- SrScPt₂Zn intermetallic (No. 119): SevenNet-0 (machine-learned potential) single-crystal elastic constant C44 23.17 GPa, νH 0.396, polycrystalline P-wave velocity 3.440 km s⁻¹, transverse wave speed cT in a polycrystalline solid 1.426 km s⁻¹, elastic Debye temperature θD 172.5 K
- ZrIr₂Cu intermetallic (No. 123): PET-OMat-S (machine-learned potential) single-crystal elastic constant C44 112.1 GPa, νH 0.301, polycrystalline P-wave velocity 4.825 km s⁻¹, transverse wave speed cT in a polycrystalline solid 2.574 km s⁻¹, elastic Debye temperature θD 344.9 K
- RbBrF2 (R-3m): vdW-DF3-opt1 single-crystal elastic constant C44 -2.25 GPa
- BrI₃N₄Th₄ (No. 107): PET-MAD-S 1.6 (machine-learned potential) single-crystal elastic constant C44 8.56 GPa, νH 0.165, polycrystalline P-wave velocity 2.754 km s⁻¹, transverse wave speed cT in a polycrystalline solid 1.744 km s⁻¹, elastic Debye temperature θD 191.4 K
- Na₆OTe₂ (No. 164): PET-OMat-S (machine-learned potential) single-crystal elastic constant C44 15.45 GPa, νH 0.255, polycrystalline P-wave velocity 3.752 km s⁻¹, transverse wave speed cT in a polycrystalline solid 2.152 km s⁻¹, elastic Debye temperature θD 246.9 K
- B2 AlRu (No. 221): PBEsol single-crystal elastic constant C44 137.0 GPa, νH 0.278, polycrystalline P-wave velocity 6.822 km s⁻¹, transverse wave speed cT in a polycrystalline solid 3.786 km s⁻¹, elastic Debye temperature θD 531.5 K [measured: Poisson's ratio 0.28 (polycrystal, experimental column of Table 8)]
- Al₂Bi₃In₂P (No. 160): PET-OMAD-S (machine-learned potential) single-crystal elastic constant C44 15.51 GPa, νH 0.340, polycrystalline P-wave velocity 3.155 km s⁻¹, transverse wave speed cT in a polycrystalline solid 1.555 km s⁻¹, elastic Debye temperature θD 164.8 K
- CaZr₂Pt₂ intermetallic (No. 139): PET-OMat-S (machine-learned potential) single-crystal elastic constant C44 25.31 GPa, νH 0.355, polycrystalline P-wave velocity 4.112 km s⁻¹, transverse wave speed cT in a polycrystalline solid 1.952 km s⁻¹, elastic Debye temperature θD 228.5 K
- Ag₉Au intermetallic (No. 123): PET-OMat-S (machine-learned potential) single-crystal elastic constant C44 33.87 GPa, νH 0.390, polycrystalline P-wave velocity 3.327 km s⁻¹, transverse wave speed cT in a polycrystalline solid 1.411 km s⁻¹, elastic Debye temperature θD 181.7 K
- CdP₂Si chalcopyrite: PET-OMAD-S (machine-learned potential) single-crystal elastic constant C44 49.70 GPa, frequency of the highest optical mode at Γ in the computed cell 472.0 cm^-1, νH 0.299, polycrystalline P-wave velocity 5.728 km s⁻¹, transverse wave speed cT in a polycrystalline solid 3.069 km s⁻¹, elastic Debye temperature θD 370.4 K [measured: Debye temperature 282 K (chalcopyrite)]
- GeLi₂S₄Zn (No. 121): PET-MAD-S 1.6 (machine-learned potential) single-crystal elastic constant C44 25.00 GPa, νH 0.292, polycrystalline P-wave velocity 5.161 km s⁻¹, transverse wave speed cT in a polycrystalline solid 2.799 km s⁻¹, elastic Debye temperature θD 344.1 K
- lead tin selenide (PbSn₄Se₅) (No. 166): MACE-MPA-0 (machine-learned potential) single-crystal elastic constant C44 33.58 GPa, νH 0.311, polycrystalline P-wave velocity 3.400 km s⁻¹, transverse wave speed cT in a polycrystalline solid 1.780 km s⁻¹, elastic Debye temperature θD 194.9 K
- TaMoC2 (R3m): SevenNet-0 (machine-learned potential) single-crystal elastic constant C44 84.89 GPa, νH 0.371, polycrystalline P-wave velocity 6.261 km s⁻¹, transverse wave speed cT in a polycrystalline solid 2.837 km s⁻¹, elastic Debye temperature θD 426.8 K
- HfPdAgCd intermetallic (No. 216): PBEsol single-crystal elastic constant C44 69.84 GPa, direction-averaged Drude plasma frequency 4.660 eV, product of resistivity and electron mean free path, averaged over directions 11.83 10⁻¹⁶ Ω m², νH 0.385
- AlAsIn₂P₂ (No. 156): PET-MAD-S 1.6 (machine-learned potential) single-crystal elastic constant C44 28.48 GPa, νH 0.288, calculated Vickers hardness (empirical relation) 4.903 GPa, polycrystalline P-wave velocity 4.980 km s⁻¹, transverse wave speed cT in a polycrystalline solid 2.718 km s⁻¹, elastic Debye temperature θD 309.6 K
- nickel tin oxide (NiSnO₂) (No. 194): PET-OMat-S (machine-learned potential) (remark: not the ground state) single-crystal elastic constant C44 54.18 GPa, νH 0.279, polycrystalline P-wave velocity 5.552 km s⁻¹, transverse wave speed cT in a polycrystalline solid 3.072 km s⁻¹, elastic Debye temperature θD 430.6 K
- Cd4HgTe5 (I-4m2): PET-OMat-S (machine-learned potential) single-crystal elastic constant C44 18.36 GPa, νH 0.332, polycrystalline P-wave velocity 2.935 km s⁻¹, transverse wave speed cT in a polycrystalline solid 1.472 km s⁻¹, elastic Debye temperature θD 148.2 K
- TlGa2AlAs4 (I-42m): GFN1-xTB (tight binding) single-crystal elastic constant C44 28.91 GPa, νH 0.299, polycrystalline P-wave velocity 3.847 km s⁻¹, transverse wave speed cT in a polycrystalline solid 2.059 km s⁻¹, elastic Debye temperature θD 231.8 K
- SrCaBr2 (R-3m): PET-MAD-S 1.6 (machine-learned potential) single-crystal elastic constant C44 8.85 GPa, νH 0.303, polycrystalline P-wave velocity 2.904 km s⁻¹, transverse wave speed cT in a polycrystalline solid 1.544 km s⁻¹, elastic Debye temperature θD 149.5 K
- Pb₅SSe₂Te₂ (No. 160): PET-OMAD-S (machine-learned potential) single-crystal elastic constant C44 41.28 GPa, νH 0.296, polycrystalline P-wave velocity 3.009 km s⁻¹, transverse wave speed cT in a polycrystalline solid 1.619 km s⁻¹, elastic Debye temperature θD 173.6 K
- barium zinc bismuth bromide (BaZnBiBr) (No. 166): PET-OMAD-S (machine-learned potential) single-crystal elastic constant C44 11.47 GPa, νH 0.329, polycrystalline P-wave velocity 2.532 km s⁻¹, transverse wave speed cT in a polycrystalline solid 1.278 km s⁻¹, elastic Debye temperature θD 132.9 K
- Ca₃SeTe₂ (No. 164): MACE-MPA-0 (machine-learned potential) single-crystal elastic constant C44 30.50 GPa, νH 0.219, polycrystalline P-wave velocity 4.244 km s⁻¹, transverse wave speed cT in a polycrystalline solid 2.546 km s⁻¹, elastic Debye temperature θD 268.0 K
- cadmium manganese chloride (Cd₂MnCl₆) (No. 162): rVV10 single-crystal elastic constant C44 6.67 GPa, frequency of the highest optical mode at Γ in the computed cell 225.9 cm^-1, largest single-site spin moment (m_max) 4.492 μB, νH 0.307
- Cs₃IO (No. 221): N12 single-crystal elastic constant C44 7.97 GPa, νH 0.247, polycrystalline P-wave velocity 2.449 km s⁻¹, transverse wave speed cT in a polycrystalline solid 1.420 km s⁻¹, elastic Debye temperature θD 136.2 K
- BeGeTe₄Zn (No. 82): PET-MAD-S 1.6 (machine-learned potential) single-crystal elastic constant C44 33.72 GPa, νH 0.222, polycrystalline P-wave velocity 3.575 km s⁻¹, transverse wave speed cT in a polycrystalline solid 2.138 km s⁻¹, elastic Debye temperature θD 230.1 K
- MnCu₂Ga intermetallic (No. 225): HSEsol single-crystal elastic constant C44 100.4 GPa, largest single-site spin moment (m_max) 4.230 μB, νH 0.337
- lead aluminum niobium oxide (Pb₂AlNbO₆) (No. 123): MACE-MPA-0 (machine-learned potential) single-crystal elastic constant C44 98.32 GPa, νH 0.268, polycrystalline P-wave velocity 5.935 km s⁻¹, transverse wave speed cT in a polycrystalline solid 3.341 km s⁻¹, elastic Debye temperature θD 473.1 K
- Al₅As₃Bi₃In (No. 156): PBEsol single-crystal elastic constant C44 23.43 GPa, νH 0.286, polycrystalline P-wave velocity 3.998 km s⁻¹, transverse wave speed cT in a polycrystalline solid 2.188 km s⁻¹, elastic Debye temperature θD 238.9 K
- calcium silver telluride (CaAg₂Te₂) (No. 164): WC single-crystal elastic constant C44 9.79 GPa
- sodium thallium selenide (NaTlSe₂) (No. 166): PBEsol single-crystal elastic constant C44 19.38 GPa, νH 0.301, polycrystalline P-wave velocity 3.058 km s⁻¹, transverse wave speed cT in a polycrystalline solid 1.633 km s⁻¹, elastic Debye temperature θD 185.7 K
- Ga₄Pb intermetallic (No. 87): PET-OMat-S (machine-learned potential) single-crystal elastic constant C44 0.41 GPa, νH 0.445
- rubidium thallium oxide (RbTlO₂) (No. 166): PET-OMAD-S (machine-learned potential) single-crystal elastic constant C44 29.35 GPa, νH 0.335, polycrystalline P-wave velocity 3.820 km s⁻¹, transverse wave speed cT in a polycrystalline solid 1.901 km s⁻¹, elastic Debye temperature θD 248.9 K